crystal & symmetry & case & functional & remark & result & measured \\
\hline
ZrCu₂Cd & Fm3̄m, No. 225 & (110) face, thickness t = 9.1 Å & PBE & - & specific surface energy 1.50 J/m² & - \\
CoPtAl₂ & P4/mmm, No. 123 & - & PBE & - & net magnetic moment μ 0.19 μB/atom & - \\
InGaSSe & Cm, No. 8 & nanosheet, 1L & PBE+D3(BJ) & doubtful & electron affinity 4.15 eV & - \\
orthorhombic BaBr2 & Pnma & (001) surface, 14.8 Å film & PET-OMat-S (machine-learned potential) & - & specific surface energy 0.16 J/m² & - \\
ScInN₂ & P4/mmm, No. 123 & - & PBEsol & - & single-crystal elastic constant C33 310.0 GPa; single-crystal elastic constant C44 129.9 GPa; νH 0.242; longitudinal sound velocity vl (polycrystalline) 7.370 km s⁻¹; transverse wave speed cT in a polycrystalline solid 4.298 km s⁻¹; θD from the mean sound velocity 621.6 K & - \\
vacancy-ordered double perovskite cesium tin(IV) iodide & - & - & PBEsol & - & volume 42.9 Å3/atom & volume 43.67 Å³/atom (293 K, diffraction) \\
hexagonal-diamond germanium & P6₃/mmc, No. 194 & (112̄0) face, H-terminated 4.1 Å slab & PBE & - & ionisation energy 5.39 eV & - \\
Ca2Y2CAs2 & P-6m2 & (11-20) surface, 4.2 Å film & LDA & - & electron affinity 3.01 eV & - \\
GaAl2PAs2 & P3m1 & neutral Li interstitial, 24-atom cell, from the pure elements & PBEsol & - & formation enthalpy 0.22 eV & - \\
Co3S4 & Fd-3m & - & TPSS & doubtful: it includes the strain energy of another functional's geometry & E_f -0.38 eV per atom & formation enthalpy -358.99 kJ/mol (298 K) \\
ScHgGaO₄ & R3m, No. 160 & (112̄0) face, thickness t = 6.7 Å & PBEsol & - & mean nearest-neighbour distance 1.964 Å; distance between the top and bottom atomic planes of the slab 6.543 Å; minimum interatomic distance 1.832 Å & - \\
cadmium metastannate & C2/m, No. 12 & substitutional N on the O site (N_O) (next to 3 Cd and 1 Sn), 8.33% N substitution & LDA & - & calculated energy gap between occupied and unoccupied states 0.000 eV & - \\
NaCl-type lanthanum monotelluride & - & (001) face, thickness t = 13.0 Å & LDA & doubtful: it includes the strain energy of another functional's geometry & specific surface energy 0.57 J/m² & - \\
m-zirconia & - & - & LDA & - & calculated E_gap 3.52 eV & band gap 5.3 eV \\
defect chalcopyrite cadmium gallium selenide & - & - & r2SCAN & - & calculated largest spacing between adjacent energy levels near the Fermi level 1.800 eV; calculated energy gap between occupied and unoccupied states 1.800 eV & band gap 2.47 eV (powder, 295 K, diffuse reflectance) \\
chalcopyrite silver aluminum telluride & - & substitutional Ge on the Al site (Ge_Al), substituted fraction x = 1/10 & r2SCAN+D3(BJ)-ATM & - & total magnetic moment per cell 0.913 μB; largest on-site spin moment 0.104 μB & - \\
Zr8N5 & P-4m2 & Sn substituting for Zr (site 1 of 4), 6.25% Sn & PBEsol & - & near-Fermi-level density of states (DOS, window half-width ≈ 0.4 eV) 0.496 states/eV per atom & - \\
Si2CGe & P3m1 & B substituting for C (site 2 of 2), 25% B & LDA & - & near-Fermi-level density of states (DOS, window half-width ≈ 0.4 eV) 0.158 states/eV per atom & - \\
KLiTa₂O₆ & R3, No. 146 & neutral vacant Ta site (Va_Ta) (site 1 of 2), 30-atom supercell, referenced to the pure elements & r2SCAN & - & formation enthalpy 17.12 eV & - \\
FeB-type TiSi & Pnma & (010) surface, 5.4 Å film & PBE & - & workfunction 4.09 eV & - \\
NaO3Cl & P21/m & (001) surface, 6.2 Å film & vdW-DF-C09 & - & electron affinity 1.66 eV & - \\
Sr2RuNbO6 & I4/m & - & PBEsol & - & a-axis lattice constant 5.572 Å; c-axis length 7.945 Å & - \\
HfZrS₄ & P2₁/m, No. 11 & nanosheet, 1L & PBE+D3(BJ) & - & directionally averaged hole effective mass (harmonic mean) 0.255 m₀ & - \\
chalcopyrite MgSnAs₂ & - & - & HSE06 & - & calculated largest spacing between adjacent energy levels near the Fermi level 1.332 eV; calculated energy gap between occupied and unoccupied states 1.332 eV & - \\
brucite-type H₂NiO₂ & - & nanosheet, 1L & rev-vdW-DF2 & - & calculated E_gap 0.68 eV & H2NiO2 (P-3m1): optical gap 3.7 eV (approximate, p-type, discharged electrode material, optical absorption) \\
MnP-type platinum monogermanide & Pnma, No. 62 & - & PBEsol & - & volume 16.2 Å3/atom & volume 16.14 Å³/atom (diffraction) \\
InAl₂ & P3̄m1, No. 164 & (101̄0) face, thickness t = 10.6 Å & PBE & - & mean nearest-neighbour distance 2.854 Å; distance between the top and bottom atomic planes of the slab 9.464 Å; minimum interatomic distance 2.726 Å & - \\
ThNiIn & P6̄2m, No. 189 & (101̄0) face, thickness t = 12.5 Å & r2SCAN & - & workfunction 3.07 eV & - \\
CaF2-type cobalt disilicide & - & (111) face, thickness t = 12.3 Å & PBEsol & - & specific surface energy 1.74 J/m² & - \\
YTaMo₂W₂ & Imm2, No. 44 & - & LDA & - & near-Fermi-level density of states (DOS, window half-width ≈ 0.4 eV) 0.551 states/eV per atom & - \\
TiTaSi₂ & P6̄m2, No. 187 & (112̄0) face, thickness t = 8.7 Å & PBEsol & - & near-Fermi-level density of states (DOS, window half-width ≈ 0.2 eV) 0.669 states/eV per atom & - \\
Si₂GeSn & P3m1, No. 156 & neutral vacant Sn site (Va_Sn), cell size N_atoms = 36 & PBEsol & - & near-Fermi-level density of states (DOS, window half-width ≈ 0.4 eV) 0.198 states/eV per atom & - \\